First-principles data

Compound, Space group, System, Method, Remark, Result, experimental value
NTiZr, Cmmm, "(100) facet, t_film = 3.5 Å", r²SCAN+SOC, -, work function 3.78 eV, -
CdCuF4, I4/mcm, -, GGA-PBE, -, cell volume per atom 12.9 Å3/atom, "volume 12.21 Å³/atom (293 K, diffraction)"
NbS4Se4W3, P3m1, "neutral W vacancy (site 2 of 3), cell size N_atoms = 36", LAK, -, "near-Fermi-level density of states (DOS, window half-width ≈ 0.4 eV) 0.338 states/eV per atom", -
Al2Ni, C2/m, -, PET-OMat-S (machine-learned potential), -, ΔE_f -0.39 eV per atom, -
NaNbCl6, P21/c, -, MACE-MPA-0+D3(BJ) (machine-learned potential), -, cell volume per atom 26.1 Å3/atom, volume 26.04 Å³/atom (diffraction)
spinel dicobalt silicate, -, -, MACE-MPA-0 (machine-learned potential), -, cell volume per atom 10.0 Å3/atom, Co2SiO4 (Pnma): volume 10.54 Å³/atom (diffraction)
AlB2-type TaB2, P6/mmm, "neutral O interstitial, 24-atom cell, B-rich", SevenNet-0 (machine-learned potential), -, formation energy 1.75 eV, -
CuSb3Zr2, P-4m2, "neutral Sb vacancy (5-fold site), 24-atom cell, μ_i = μ_i(pure element)", GGA-PBE, doubtful: it includes the strain energy of another functional's geometry, formation energy 2.50 eV, -